crystal; symmetry; system; measured; theory; remark; result
Al3Ga2InTe6; -; neutral Te vacancy (next to 3 Al) in a sheet, 36-atom simulation cell; -; r2SCAN meta-GGA; doubtful; electron affinity 4.30 eV
greenockite (CdS); -; (10-10) facet, d_slab = 14.5 Å; CdS (P63mc): electron affinity 4.8 eV (single crystal, photoemission); r2SCAN meta-GGA; -; electron affinity 4.47 eV
As2CoLi2Mn; P-4m2, tetragonal; (001) facet, d_slab = 12.4 Å; -; DFT (PBE); doubtful; work function 2.93 eV
L10 FeNi; P4/mmm, tetragonal; (110) facet, d_slab = 3.5 Å; -; RPBE; doubtful: it includes the strain energy of another functional's geometry; surface energy 2.43 J/m2
Al2NbRu4Ti; R-3m, rhombohedral; (10-10) facet, d_slab = 6.3 Å; -; r2SCAN meta-GGA; -; density of states within about 0.2 eV of the Fermi level 0.629 states/eV per atom
FeGa3; P42/mnm, tetragonal; (001) facet, d_slab = 6.6 Å; -; DFT (PBE); doubtful; calculated band gap 0.00 eV
Ge2SiC; P3m1; (11-20) surface, 5.2 Å film; -; DFT (PBE); doubtful; density of states within about 0.2 eV of the Fermi level 0.180 states/eV per atom
CdPtF6; R-3; -; -; HSE06 hybrid DFT; -; "calculated widest gap near the Fermi level 4.428 eV; calculated gap between filled and empty levels 4.428 eV"
α-H2Mg; -; (100) facet, d_slab = 9.0 Å; -; HSE06@PBE; -; electron affinity 2.29 eV
IrCoGeSi; P21; (100) surface, 13.9 Å film; -; r2SCAN meta-GGA; -; density of states within about 0.2 eV of the Fermi level 0.636 states/eV per atom
CCl4OSc4; -; neutral Cl vacancy (site 1 of 2) in a sheet, 20-atom simulation cell; -; PW91; doubtful; work function 3.79 eV
rock-salt TiN; Fm-3m; (001) surface, 10.6 Å film; TiN (Fm-3m): work function 4.5 eV (approximate value); RPBE; -; work function 2.58 eV
InO3Sc; R3c, rhombohedral; Pb incorporated on the In sublattice, substituted fraction x = 1/8; -; r²SCAN+rVV10; -; substitution energy 2.67 eV
C5Hf2Ta3; Immm, orthorhombic; -; -; DFT (PBEsol); -; formation energy -0.84 eV/atom
Li2VAlO4; Pmmn; (100) surface, 4.0 Å film; -; r²SCAN+D3(BJ); -; magnetic moment 0.25 μB/atom
CoRh3Ru2; P3m1, trigonal; -; -; DFT (PBEsol); -; formation energy 0.07 eV/atom
Ga2SeTe; R3m, rhombohedral; two-dimensional structure, N = 3 layers; -; HSE06@PBE; doubtful; ionization potential 4.76 eV
tetradymite-type Bi2Te2Se; R-3m; sheet, 2 layers; -; r²SCAN+D3(BJ); -; "mean distance to the nearest neighbour 3.051 Å; height between the outermost atoms 17.54 Å; mean spacing of the layers 10.32 Å"
In2MnFeO6; P-6m2; Sn substituting for In, 1 in 6; -; r2SCAN meta-GGA; not the ground state; "net spin moment of the cell 26.05 μB; largest spin moment on one atom 3.725 μB"
Al4CuPt; R-3m, rhombohedral; Ga incorporated on the Al sublattice (10-fold site), substituted fraction x = 1/16; -; DFT (PBE); doubtful: it includes the strain energy of another functional's geometry; substitution energy 0.23 eV
IrNiSi2; Pmn21, orthorhombic; -; -; MACE-MPA-0 (machine-learned potential); -; lowest optical phonon at the zone centre (negative if imaginary) 90.11 cm⁻¹
B1 OZn; -; (001) facet, d_slab = 10.7 Å; -; DFT (PBEsol); -; "mean distance to the nearest neighbour 2.124 Å; distance between the film's outermost nuclei 8.579 Å; shortest distance between two atoms 2.106 Å"
Al5Ni2; P63/mmc, hexagonal; Pt incorporated on the Ni sublattice (9-fold site), substituted fraction x = 1/8; -; optB88-vdW; doubtful: it includes the strain energy of another functional's geometry; substitution energy -0.66 eV
CuAl2-type AgIn2; -; (101) facet, d_slab = 8.9 Å; -; PW91; doubtful; density of states within about 0.2 eV of the Fermi level 0.353 states/eV per atom